When hexagonal MgS (magnesium sulfide) in P63mc is calculated with CHGNet 0.3.0 (machine-learned potential), the mean atomic volume is 23.1 Å^3/atom. Experiment gives MgS (Fm-3m) a volume of 17.61 Å³/atom (diffraction). When rhombohedral Al4 As3 In3 P4 in R3m is calculated with MACE-MPA-0 (machine-learned potential), the mean atomic volume is 24.2 Å^3/atom. When Ge3Si5 in Cm (+3% uniaxial strain along [100]) is calculated with Tersoff (force field), the mean atomic volume is 21.3 Å^3/atom. When orthorhombic Al1 Hf3 N1 in Cmcm ((001) biaxial strain, ε = +1.5%) is calculated with PET-OMat-S (machine-learned potential), the mean atomic volume is 17.1 Å^3/atom. We ran PBEsol on trigonal In4 N3 P1 in P3m1 and found that its mean atomic volume is 17.6 Å^3/atom. When Hf3ZrO8 in Pmm2 (+1% uniaxial strain along [010]) is calculated with PBE, the mean atomic volume is 11.3 Å^3/atom. We ran MACE-MPA-0 (machine-learned potential) on orthorhombic Ge4 Ta1 Ti1 in F222 ((100) biaxial strain, ε = +1%) and found that its mean atomic volume is 16.4 Å^3/atom. When orthorhombic Ge1 Si1 in Ama2 is calculated with LDA, the mean atomic volume is 20.6 Å^3/atom. We ran PET-OMAD-S (machine-learned potential) on tetragonal C2 Hf1 Zr1 in P4/mmm and found that its mean atomic volume is 12.5 Å^3/atom. When trigonal Co1 Ir2 in P-3m1 is calculated with PET-OMat-S (machine-learned potential), the mean atomic volume is 13.5 Å^3/atom. When body-centered cubic titanium is calculated with MEAM (force field), the mean atomic volume is 17.4 Å^3/atom. When it is measured, the volume is 17.68 Å³/atom (298 K, diffraction). When Cd3SeTe2 in P3m1 (-3.6% uniaxial strain along [0001]) is calculated with PET-MAD-S 1.6 (machine-learned potential), the mean atomic volume is 32.6 Å^3/atom. When monoclinic In3 N6 Sc2 Y1 in C2/m is calculated with PET-MAD-S 1.6 (machine-learned potential), the mean atomic volume is 12.5 Å^3/atom. We ran r²SCAN on tetragonal Hf1 O8 Ti1 Zr2 in I-4 ((001) biaxial strain, ε = +3%) and found that its mean atomic volume is 11.5 Å^3/atom. We ran PET-OMAD-S (machine-learned potential) on monoclinic Lu1 Zr1 in Cm (under uniaxial strain of -0.8% in the [010] direction) and found that its mean atomic volume is 24.3 Å^3/atom. We ran PBEsol on HfSiO4 in I-4m2 (remark: doubtful) and found that its mean atomic volume is 11.4 Å^3/atom. When HfSiO4 (I41/amd) is measured, the volume is 10.73 Å³/atom (diffraction).